Relaxed structures from a DFT study of Li on Mo's site in MoS2 (P63/mmc)

They can include metastable forms and reference structures, such as a clean host or a free molecule. Learned potentials proposed many of the starting structures, and made any amorphous part.

A periodic cell (LiMo17S36, net moment 3 μB), relaxed in DD-RSH-CAM with forces of up to 0.14 eV/Å left:
54
Lattice="9.5196 0 0 4.7598 8.2442 0 0 0 12.4361" pbc="T T T"
S 1.661 0.849 1.569
S 4.778 0.912 1.568
S 7.948 0.911 1.611
S 3.141 3.647 1.593
S 6.361 3.662 1.583
S 9.512 3.787 1.563
S 4.765 6.408 1.58
S 7.955 6.432 1.559
S 11.109 6.442 1.559
Mo 3.189 1.781 3.109
Mo 6.338 1.826 3.108
Li 9.609 1.907 3.109
Mo 4.752 4.567 3.108
Mo 7.947 4.636 3.109
Mo 11.065 4.636 3.107
Mo 6.39 7.296 3.107
Mo 9.536 7.341 3.108
Mo 12.682 7.301 3.108
S 1.662 0.849 4.648
S 4.781 0.911 4.649
S 7.949 0.909 4.606
S 3.141 3.647 4.625
S 6.361 3.661 4.634
S 4.766 6.407 4.636
S 9.511 3.788 4.654
S 7.955 6.432 4.658
S 11.108 6.44 4.657
S 3.185 1.838 7.792
S 6.359 1.837 7.792
S 9.533 1.839 7.792
S 4.771 4.586 7.793
S 7.944 4.587 7.792
S 11.118 4.587 7.792
S 6.358 7.334 7.794
S 9.532 7.336 7.794
S 12.705 7.336 7.792
Mo 1.602 0.926 9.327
Mo 4.776 0.927 9.327
Mo 7.95 0.927 9.326
Mo 3.188 3.674 9.326
Mo 6.362 3.674 9.326
Mo 9.535 3.675 9.326
Mo 4.775 6.422 9.327
Mo 7.948 6.422 9.326
Mo 11.123 6.422 9.326
S 3.185 1.838 10.861
S 6.36 1.838 10.861
S 9.532 1.84 10.86
S 4.771 4.586 10.86
S 7.945 4.587 10.859
S 11.118 4.588 10.86
S 6.358 7.334 10.86
S 9.532 7.335 10.859
S 12.704 7.336 10.861

A periodic cell (LiMo17S36, charge -3), relaxed in DD-RSH-CAM:
54
Lattice="9.5196 0 0 4.7598 8.2442 0 0 0 12.4361" pbc="T T T"
S 1.653 0.866 1.565
S 4.759 0.911 1.56
S 7.883 0.885 1.578
S 3.155 3.656 1.585
S 6.363 3.657 1.583
S 9.513 3.751 1.571
S 4.759 6.442 1.592
S 7.955 6.421 1.554
S 11.098 6.418 1.556
Mo 3.197 1.799 3.102
Mo 6.307 1.807 3.102
Li 9.535 1.85 3.118
Mo 4.756 4.583 3.103
Mo 7.938 4.634 3.103
Mo 11.082 4.623 3.102
Mo 6.412 7.306 3.102
Mo 9.519 7.323 3.102
Mo 12.638 7.315 3.104
S 1.656 0.864 4.639
S 4.76 0.909 4.645
S 7.88 0.879 4.634
S 3.154 3.656 4.62
S 6.363 3.656 4.621
S 9.513 3.749 4.636
S 4.761 6.442 4.615
S 11.098 6.415 4.649
S 7.955 6.421 4.651
S 3.172 1.832 7.786
S 6.348 1.83 7.785
S 9.52 1.833 7.787
S 4.76 4.582 7.79
S 7.935 4.581 7.787
S 11.105 4.58 7.786
S 6.347 7.33 7.787
S 9.52 7.33 7.788
S 12.692 7.331 7.785
Mo 1.592 0.918 9.325
Mo 4.764 0.922 9.326
Mo 7.936 0.919 9.325
Mo 3.175 3.666 9.325
Mo 6.352 3.666 9.325
Mo 9.523 3.67 9.326
Mo 4.763 6.419 9.326
Mo 7.935 6.415 9.326
Mo 11.112 6.415 9.326
S 3.172 1.83 10.866
S 6.349 1.83 10.866
S 9.521 1.832 10.864
S 4.761 4.58 10.862
S 7.934 4.58 10.864
S 11.107 4.58 10.865
S 6.348 7.331 10.866
S 9.522 7.328 10.863
S 12.692 7.332 10.866
